C34H16 (P21/c): calculated and measured properties

Volume. Calculations give 9.071 Å³/atom with rVV10, 8.994 Å³/atom with r2SCAN+D3(BJ), 8.95 Å³/atom with r2SCAN+rVV10 and 9.329 Å³/atom with HSE06+D3. Experiment gives 9.23 Å³/atom (100 K, diffraction).